[PBE] CdZn3S4 (P3m1), +0.75% biaxial strain in the (10-10) plane: calculated energy band gap = 1.45 eV; vs experiment: Cd0.25Zn0.75S (alloy, P63mc): band gap = 3.2 eV (film, optical absorption)
[r2SCAN] w-boron nitride (P6₃mc): calculated energy band gap = 5.72 eV; vs experiment: BN (h-BN, P63/mmc): band gap = 5.97 eV (approximate)
[r2SCAN+D3(BJ)] BaPbSn₂O₆ (barium lead tin oxide) (P4/mmm): calculated energy band gap = 2.01 eV
[HSEsol] ordered Zr₀.₅Ti₀.₅O₂ (P-4m2): calculated energy band gap = 3.85 eV; vs experiment: Zr0.5Ti0.5O2 (alloy, Pbcn): band gap = 3.65 eV (diffuse reflectance at room temperature)